Calculations on GaO (Cmc21) with DFT-HSE06 yield a calculated band gap of 2.96 eV.
With DD-r2SCANH with spin-orbit coupling, we obtain for Hg2WO4 (C2/c) a calculated band gap of 3.23 eV.
With DFT-HSE06, we obtain for As2SO6 (P21212) a calculated band gap of 5.81 eV.
With DFT-HSE06, we obtain for 1T-ZrSe2 (P-3m1) a calculated band gap of 1.05 eV. As measured, it has a band gap of 1.18 eV.
With DFT-HSE06, we obtain for Ba3In2O5F2 (I4/mmm) a calculated band gap of 3.21 eV.
With DFT-HSE06, we obtain for KAsO2 (Pbcm) a calculated band gap of 5.02 eV.
With DFT-HSE06, we obtain for MgCrO4 (Cmcm) a calculated band gap of 3.78 eV.
With DFT-HSE06, we obtain for SrPbB8O14 (Pm) a calculated band gap of 6.26 eV.
Calculations on Li2CeBr4Cl2 (C2/m) with DFT-r2SCAN yield a calculated band gap of 1.09 eV.
With DFT-HSE06, we obtain for CdIBr (P3m1) a calculated band gap of 3.15 eV.
Calculations on Ba2CaSb2 (P-3m1) with DFT-HSE06 yield a calculated band gap of 0.74 eV.
Calculations on DyHS (P-6m2) with DFT-HSE06 (remark: 4f levels left out) yield a calculated band gap of 2.41 eV.
With DFT-HSE06, we obtain for CsHg2ScCl6 (C2/m) a calculated band gap of 3.38 eV.
Calculations on SrLaAl4 (R-3m) with DFT-PBEsol yield a calculated band gap of 0.00 eV.
Calculations on Cs2PbBi2Te5 (R3m) with DFT-HSE06 yield a calculated band gap of 1.24 eV.
Calculations on Ca2SnGeTe4 (Cm) with DFT-HSE06 yield a calculated band gap of 1.09 eV.
Calculations on Au2S (Pn-3m) with DFT-HSE06 yield a calculated band gap of 2.81 eV.
With DFT-HSE06, we obtain for CsInTe2 (I-4m2) a calculated band gap of 1.50 eV. In the lab, CsInTe2 (I4/mcm) shows a band gap of 2.16 eV.
Calculations on Ba(SH)2 (P-1) with r2SCAN+rVV10 yield a calculated band gap of 3.78 eV.
Calculations on K2PtH4 (P42/mnm) with DD-r2SCANH with spin-orbit coupling yield a calculated band gap of 5.84 eV.
With r2SCAN+rVV10, we obtain for Cs2Br3Cl3 (R3m) a calculated band gap of 2.50 eV.
With DFT-HSE06, we obtain for NaMgPO4 (P21/c) a calculated band gap of 6.55 eV.
Calculations on TlAcSe2 (P63/mmc) with DFT-HSE06 yield a calculated band gap of 2.62 eV.
With DFT-r2SCAN, we obtain for TiBeGe (P63/mmc) a calculated band gap of 0.00 eV.
With r2SCAN+rVV10, we obtain for HgTiO3 (R-3c) a calculated band gap of 1.83 eV.
Calculations on Bi2Sn2Te5 (P-3m1) with DFT-HSE06 yield a calculated band gap of 0.81 eV.
Calculations on KAuS (Cmcm) with DFT-HSE06 yield a calculated band gap of 3.08 eV.
With optB86b-vdW, we obtain for SiBr2 (Pnma) a calculated band gap of 1.64 eV.
With DD-r2SCANH with spin-orbit coupling, we obtain for LiPb2Br5 (I4/mcm) a calculated band gap of 4.26 eV.
With DFT-HSE06, we obtain for RbMgSF (P63mc) a calculated band gap of 4.65 eV.
With DFT-HSE06, we obtain for Sr2SnSiO6 (Fm-3m) a calculated band gap of 3.68 eV.
With G0W0 with spin-orbit coupling, we obtain for K2SnGeH6 (Pm) a calculated band gap of 3.78 eV.